## VNb₃Ta₄ in P4/mmm
PET-OMat-S (machine-learned potential) results
average volume per atom: 17.7 Å³/atom

## MgCa₃ in P6̄m2
GGA-PBEsol results
average volume per atom: 36.4 Å³/atom

## Mg₂SiGeAs₄ in I4̄
SG4 results
average volume per atom: 23.8 Å³/atom

## barium germanate in R3̄
PET-MAD-S 1.6 (machine-learned potential) results
average volume per atom: 14.1 Å³/atom

## ScNi2Si2 in I4/mmm
GGA-PBEsol results
average volume per atom: 13.5 Å³/atom

## Zn₂Pd₂Sc in P3̄m1
SCAN+rVV10 results
remark: doubtful: the cell isn't fully relaxed
average volume per atom: 17.1 Å³/atom

## lanthanum oxybromide in P4/nmm, 0.5 GPa
r²SCAN+D3(BJ)-ATM results
average volume per atom: 21.2 Å³/atom
lab value: LaOBr (P4/nmm) at ambient pressure: volume = 21.31 Å³/atom (diffraction)

## Al₅Co in P4/mmm
rMS-RPBEl results
average volume per atom: 14.9 Å³/atom

## BiSbO4 in Cm
GGA-PBEsol results
average volume per atom: 15.1 Å³/atom
lab value: BiSbO4 (C2/c): volume = 12.86 Å³/atom (293 K, diffraction)

## Ga₂Sb₂S₃Te₃ in R3̄m
HSE06+D3(BJ) results
average volume per atom: 23.3 Å³/atom

## η-Sn₄Au in Ccce, uniaxially strained by +1.6% along [100]
GGA-PBEsol results
average volume per atom: 25.0 Å³/atom
lab value: unstrained Sn4Au (Aea2): volume = 24.84 Å³/atom (diffraction)

## Ga₂MgS₂Te₂ in C2
HSE results
average volume per atom: 27.4 Å³/atom

## AlMnRh₂ in P4/mmm
HISS results
average volume per atom: 13.7 Å³/atom

## BiNa₂IO₆ in Fm3̄m
GGA-PBEsol results
average volume per atom: 14.3 Å³/atom

## Ta₂TiC₃ in Immm
DFT-LDA results
average volume per atom: 10.5 Å³/atom

## In₃MgBa₂ in Cm, 1.5 GPa
rev-vdW-DF2 results
average volume per atom: 31.9 Å³/atom

## Sb₂STeSe in P2/m
vdW-DF2 results
average volume per atom: 32.1 Å³/atom

## Cu₂AgAu in P4/mmm
EAM (force field) results
average volume per atom: 14.6 Å³/atom

## LaHCl₂ in R3m
r²SCAN+D3(BJ) results
average volume per atom: 22.7 Å³/atom

## AlIn₄PAs₄ in R3m, uniaxially strained by -2% along [112̄0]
PBEsol0 results
average volume per atom: 25.7 Å³/atom

## SnTi₂ in P6₃/mmc
DFT-LDA results
average volume per atom: 17.3 Å³/atom
lab value: volume = 17.81 Å³/atom (diffraction)

## HfNiCuAl in Imm2
N12 results
average volume per atom: 13.9 Å³/atom

## Cu2Ga2SeTe3 in C2
r²SCAN results
average volume per atom: 25.9 Å³/atom

## PtMg₂O₄ in Imma
r²SCAN results
average volume per atom: 11.1 Å³/atom

## Sn₂CdPbSe₄ in C2/m
GGA-PBEsol results
average volume per atom: 25.9 Å³/atom

## ZnCd₃S₃Te in P3m1, (0001) biaxial strain, ε = -3%
DFT-LDA results
average volume per atom: 24.1 Å³/atom

## CsNa2As in Fm-3m
HSE results
average volume per atom: 28.8 Å³/atom

## Mo₂W₂Si₇Ge in I4mm, 3 GPa
HISS+SOC results
average volume per atom: 13.2 Å³/atom

## Cd3ZnS2Te2 in P3m1, at 4.5 GPa
PET-MAD-S 1.6 (machine-learned potential) results
average volume per atom: 26.3 Å³/atom

## BiSnIn₅Sb₂Te in P1
r²SCAN+D3(BJ)-ATM results
average volume per atom: 35.9 Å³/atom

## SnAg₂MgSe₄ in P4̄2m
PET-MAD-S 1.6 (machine-learned potential) results
average volume per atom: 27.3 Å³/atom

## Sc2AlInO6 in P21/c
GGA-PBEsol results
average volume per atom: 10.5 Å³/atom